Calculated properties

[OFR2] NaAlGe in P4/nmm: lattice parameter along the a axis = 4.131 angstrom, unit-cell parameter c = 7.328 angstrom [experiment: a = 4.163, c = 7.415 Å (anti-PbFCl type, tetragonal, XRD)]